{"compound": "frankdicksonite (barium fluoride)", "system": "+3% [110] uniaxial strain", "method": "DFT-PBE", "cell volume per atom [Å3/atom]": 20, "lab value": "unstrained BaF2 (Fm-3m): volume = 19.86 Å³/atom (diffraction)"}
{"compound": "Li8SO3", "space_group": "Pm-3m", "method": "DFT-PBEsol", "cell volume per atom [Å3/atom]": 10}
{"compound": "InScN2", "space_group": "R-3m", "system": "(10-10) biaxial strain, ε = -1.2%", "method": "MACE-MPA-0 (machine-learned potential)", "cell volume per atom [Å3/atom]": 12}
{"compound": "iridium dioxide (IrO2)", "space_group": "P4_2/mnm", "system": "(001) biaxial strain, ε = +2.4%", "method": "SevenNet-0 (machine-learned potential)", "cell volume per atom [Å3/atom]": 11, "lab value": "unstrained IrO2 (P42/mnm): volume = 10.68 Å³/atom (diffraction)"}
{"compound": "rock-salt strontium selenide", "space_group": "Fm-3m", "method": "rSCAN", "cell volume per atom [Å3/atom]": 31, "lab value": "volume = 30.23 Å³/atom (diffraction)"}
{"compound": "antifluorite rubidium sulphide", "space_group": "Fm-3m", "method": "PET-OMAD-S (machine-learned potential)", "cell volume per atom [Å3/atom]": 38, "lab value": "volume = 37.31 Å³/atom (diffraction)"}
{"compound": "aluminum nitride (AlN)", "system": "external pressure of 6 GPa", "method": "MEAM (force field)", "cell volume per atom [Å3/atom]": 10, "lab value": "AlN (P63mc) at ambient pressure: volume = 10.43 Å³/atom (diffraction)"}
{"compound": "TiTaNb2C4", "space_group": "I-4m2", "method": "PET-OMAD-S (machine-learned potential)", "cell volume per atom [Å3/atom]": 11}
{"compound": "NiAs-type SnPt", "space_group": "P6_3/mmc", "method": "DFT-PBEsol", "cell volume per atom [Å3/atom]": 20, "lab value": "volume = 19.91 Å³/atom (diffraction)"}
{"compound": "NbZr3N4", "space_group": "Cmmm", "method": "DFT-PBE", "cell volume per atom [Å3/atom]": 12}
{"compound": "indium(III) phosphide (InP)", "method": "DFT-PBEsol", "cell volume per atom [Å3/atom]": 25, "lab value": "volume = 25.27 Å³/atom (diffraction)"}
{"compound": "potassium tetrabromoplatinate (K2PtBr4)", "space_group": "P4/mmm", "method": "DFT (LDA)", "cell volume per atom [Å3/atom]": 30}
{"compound": "HgCd2SeTe2", "space_group": "I-4m2", "method": "DFT-PBEsol", "cell volume per atom [Å3/atom]": 32}
{"compound": "beryllium telluride (BeTe)", "space_group": "F-43m", "method": "PET-MAD-S 1.6 (machine-learned potential)", "cell volume per atom [Å3/atom]": 23}
{"compound": "Al2GaScN4", "space_group": "I-4", "method": "PET-OMat-S (machine-learned potential)", "cell volume per atom [Å3/atom]": 12}
{"compound": "B1 tantalum monocarbide", "method": "DFT-r2SCAN", "cell volume per atom [Å3/atom]": 11, "lab value": "volume = 11.04 Å³/atom (diffraction)"}
{"compound": "AlGaSb2", "space_group": "P-4m2", "method": "DFT (LDA)", "cell volume per atom [Å3/atom]": 28}
{"compound": "cubic magnesium silicide", "system": "-0.8% [111] uniaxial strain", "method": "DFT-PBEsol", "cell volume per atom [Å3/atom]": 21, "lab value": "unstrained Mg2Si (Fm-3m): volume = 21.34 Å³/atom (diffraction)"}
{"compound": "rock-salt zirconium mononitride", "space_group": "Fm-3m", "system": "(001) biaxial strain, ε = -1.5%", "method": "PET-OMat-S (machine-learned potential)", "cell volume per atom [Å3/atom]": 12, "lab value": "unstrained ZrN (Fm-3m): volume = 11.99 Å³/atom (diffraction)"}
{"compound": "KTaO3", "space_group": "Pm-3m", "system": "at 20 GPa", "method": "PET-OMat-S (machine-learned potential)", "cell volume per atom [Å3/atom]": 12, "lab value": "KTaO3 (Pm-3m) at ambient pressure: volume = 12.69 Å³/atom (298 K, diffraction)"}
{"compound": "MgZnO2", "space_group": "P4/mmm", "method": "SCAN", "cell volume per atom [Å3/atom]": 9}
{"compound": "elemental silver (Ag)", "system": "external pressure of 3 GPa", "method": "AM05", "cell volume per atom [Å3/atom]": 16, "lab value": "Ag (Fm-3m) at ambient pressure: volume = 16.87 Å³/atom (diffraction)"}
{"compound": "Na", "space_group": "Im-3m", "method": "DFT-r2SCAN", "cell volume per atom [Å3/atom]": 38, "lab value": "volume = 39.49 Å³/atom (293 K, diffraction)"}
{"compound": "zinc-blende CdTe", "space_group": "F-43m", "system": "+1% biaxial strain in the (001) plane", "method": "DFT-PBEsol", "cell volume per atom [Å3/atom]": 34, "lab value": "unstrained CdTe (F-43m): volume = 34.01 Å³/atom (diffraction)"}
{"compound": "Ru2LaP2", "space_group": "I4/mmm", "method": "DFT-r2SCAN", "cell volume per atom [Å3/atom]": 18}
{"compound": "Tl", "space_group": "P63/mmc", "method": "DFT-PBEsol", "cell volume per atom [Å3/atom]": 29, "lab value": "volume = 28.57 Å³/atom (297 K, diffraction)"}
{"compound": "Al3P2Sb", "space_group": "I-4m2", "system": "(001) biaxial strain, ε = -0.8%", "method": "DFT-PBEsol", "cell volume per atom [Å3/atom]": 23}
{"compound": "BiNaTe2", "space_group": "R-3m", "method": "DFT-PBEsol", "cell volume per atom [Å3/atom]": 32}
{"compound": "wurtzite magnesium selenide", "space_group": "P6_3mc", "method": "revTPSS", "cell volume per atom [Å3/atom]": 27}
{"compound": "germanium (Ge)", "system": "(001) biaxial strain, ε = +0.75%", "method": "GFN1-xTB (tight binding)", "cell volume per atom [Å3/atom]": 25, "lab value": "unstrained Ge (Fd-3m): volume = 22.64 Å³/atom (298 K, diffraction)"}
{"compound": "VTaHfC2", "space_group": "R3m", "method": "DFT-r2SCAN", "cell volume per atom [Å3/atom]": 12}
{"compound": "TiTaVC3", "space_group": "I4mm", "method": "DFT-PBEsol", "cell volume per atom [Å3/atom]": 10}